DFT results

Zn3YMg3(0001) surface (space group P63/m), 9.1 Å thick film by HSE -> calculated band gap E_g 0.0 eV
NbIr2 (space group I41/amd) by v2-sregTM -> calculated band gap E_g 0.0 eV
Pt3Hf2S7Se3 (space group Cm) by HSEsol+SOC -> calculated band gap E_g 1.2 eV
ordered PbS0.75Se0.25 (space group P21/m) by HSE -> calculated band gap E_g 0.8 eV
PbHf2ZrO7 (space group P21/m) by r²SCAN50 -> calculated band gap E_g 7.0 eV
InSrClBr2(010) surface (space group P21/m), 14.1 Å thick film by r²SCAN+SOC -> calculated band gap E_g 3.5 eV
SnInSc4C2(11-20) surface (space group P-6m2), 5.0 Å thick film by r²SCAN+SOC -> calculated band gap E_g 0.0 eV
ordered HgS0.25Se0.75 (space group Amm2) by HSE -> calculated band gap E_g 0.0 eV
Al3NiIr2Y3(10-10) surface (space group P-62m), 6.0 Å thick film by HSEsol -> calculated band gap E_g 0.0 eV
In2MgSr3 (space group P2/m) by r²SCAN+D3(BJ) -> calculated band gap E_g 0.0 eV
GaInAg2Y4 (space group R-3m) by LDA -> calculated band gap E_g 0.0 eV
Cu2GeSe2Te(100) surface (space group Imm2), 6.1 Å thick film by r²SCAN -> calculated band gap E_g 0.0 eV
NiPd4Fe4(001) surface (space group I4/mmm), 5.4 Å thick film by r²SCAN+rVV10 -> calculated band gap E_g 0.0 eV
AlHf2(100) surface (space group I4/mcm), 10.1 Å thick film by HSE -> calculated band gap E_g 0.0 eV
ZnBeTe2(010) surface (space group Cm), 10.3 Å thick film by HSE -> calculated band gap E_g 2.5 eV
BiTi2(100) surface (space group I4/mmm), 10.2 Å thick film by HISS -> calculated band gap E_g 0.0 eV
FrGaSSe (space group P-1), (100) surface, 11.1 Å film by HSE -> calculated band gap E_g 3.4 eV
Cs2PdTeO6 (space group P-3m1), (11-20) surface, 12.8 Å film by HSE12s -> calculated band gap E_g 3.7 eV
CdTl2GeS4(001) surface (space group I-42m), 6.5 Å thick film by LDA (remark: doubtful: the gap is so narrow that the bands may be crossed or inverted) -> calculated band gap E_g 0.0 eV
Nb5Se2 (space group I4/mmm), two-dimensional (2D) nanosheet, 2L by rVV10 -> calculated band gap E_g 0.0 eV
CoIrLa6(10-10) surface (space group R-3), 7.8 Å thick film by GGA-PBEsol -> calculated band gap E_g 0.0 eV
GeI2 (space group R-3m), two-dimensional (2D) nanosheet, 2L by GGA-PBEsol -> calculated band gap E_g 2.0 eV [experiment: bulk GeI2 (P-3m1): band gap = 2.59 eV (optical measurement)]
Al4InN4As (space group I-4) by TPSS -> calculated band gap E_g 1.6 eV
Tl2HSBr, (100)-oriented slab, slab thickness of about 12 Å, indexed in the ordered cell, Tl atoms nearest the surface replaced with Cs by HSE -> calculated band gap E_g 2.7 eV